Calculated properties

crystal, space group, system, functional, remark, result, observed
In2Ga4Se3S3, "Cm, monoclinic", "sheet, 1L nanosheet", PBE+D3(BJ), -, formation energy -0.54 eV per atom, -
CuPt-type GaAs0.5Sb0.5, -, -, GGA-PBEsol, doubtful, density of states within about 0.2 eV of the Fermi level 0.026 states/eV per atom, -
Pt3NiSi4, "Pm, monoclinic", -, PET-OMat-S (machine-learned potential), -, formation energy -0.61 eV per atom, -
SiO2, "P21, monoclinic", "(1 0 0) surface plane, 13.1-Å-thick slab", GGA-PBEsol, -, surface energy 1.84 J/m², SiO2 (amorphous): mean surface energy 0.27 J/m² (surface enthalpy)
Ga8P3As3Sb2, "Pm, monoclinic", "neutral antisite As on the Ga sublattice (AsGa) (site 2 of 8), 32-atom supercell, referenced to the pure elements", GGA-PBEsol, doubtful, formation energy 1.76 eV, -
TiO2(B), "C2/m, monoclinic", -, Buckingham (force field), -, volume 11.9 Å³ per atom, TiO2 (P42/mnm): volume 10.41 Å³/atom (diffraction)
GeSi4C4Sn, "Cm, monoclinic", "P substituting for Si (PSi) (site 1 of 4), 1 of 12 replaced", GGA-PBE, -, substitution energy 1.47 eV, -
ordered Sn0.125Si0.875, "P-4m2, tetragonal", "neutral Si vacancy (VSi) (site 3 of 4), supercell size: 32 atoms, chemical potential limit: Si-rich", GGA-PBE, -, formation energy 3.40 eV, -
K2TaNbO6, "Fm-3m, cubic", -, GGA-PBEsol, -, calculated band gap 1.73 eV, KTa0.5Nb0.5O3 (alloy): band gap 3.6 eV
Hg3Li, "P63/mmc, hexagonal", "(0001) surface plane, 9.6-Å-thick slab", GGA-PBEsol, doubtful: it includes the strain energy of another functional's geometry, surface energy 0.62 J/m², -
LaIrP, I41md, "(110) surface, 5.8 Å film", r²SCAN, -, work function 3.13 eV, -
ordered Si0.5Ge0.25Sn0.25, "P3m1, trigonal", "neutral antisite Sn on the Si sublattice (SnSi) (next to 3 Ge and 1 Si), 32-site supercell", GGA-PBEsol, -, density of states within about 0.4 eV of the Fermi level 0.100 states/eV per atom, -
PdSeS, "Pca21, orthorhombic", -, GGA-PBEsol, -, calculated gap between filled and empty levels 0.000 eV, -
TiTa, "Cmmm, orthorhombic", "(1 0 0) surface plane, 4.9-Å-thick slab", GGA-PBEsol, -, density of states within about 0.2 eV of the Fermi level 1.372 states/eV per atom, -
ZrSn3S8, "P2/m, monoclinic", "sheet, 1L nanosheet", PET-OMat-S+D3(BJ) (machine-learned potential), -, formation energy -0.72 eV per atom, -
SnTi2O6, "C2, monoclinic", "neutral Li interstitial (Li_{i}), 36-atom supercell, referenced to the pure elements", MACE-MPA-0+D3(BJ) (machine-learned potential), -, formation energy -2.44 eV, -
monoclinic AlNbO4, "C2/m, monoclinic", "(1 0 0) surface plane, 11.6-Å-thick slab", GGA-PBEsol, -, mean distance to the nearest neighbour 1.861 Å; distance between the film's outermost nuclei 10.18 Å; shortest distance between two atoms 1.782 Å, -
HfSnS2Se2, "P3m1, trigonal", -, HSEsol, -, calculated widest gap near the Fermi level 1.260 eV; calculated gap between filled and empty levels 1.260 eV, -
Pb3S2Se, C2/m, "(100) surface, 19.3 Å film", HSE, -, calculated band gap 1.01 eV, -
2H-WTe2, P63/mmc, "sheet, 2 layers", LDA, -, electron affinity 3.72 eV, -
NaLiAl2Si4O12, C2, -, r²SCAN, -, calculated band gap 6.34 eV, -
PbBi2Te4, "R3m, rhombohedral", "sheet, 1L nanosheet", HSE, "doubtful: the step to a band edge, which was taken from another method's bands, may not hold here", electron affinity 5.54 eV, -
wurtzite SiC, -, "neutral antisite C on the Si sublattice (CSi), supercell size: 36 atoms, chemical potential limit: C-rich", GGA-PBE, -, formation energy 3.02 eV, -
Ge2BiSbTe5, "R3m, rhombohedral", "As substituting for Te (AsTe) (site 4 of 5), doped with 5% arsenic", rev-vdW-DF2, -, lattice constant a 4.226 Å; lattice constant c 53.82 Å; mean distance from the doped site to its 3 nearest neighbours 2.774 Å; change in volume per atom -1.412 %, -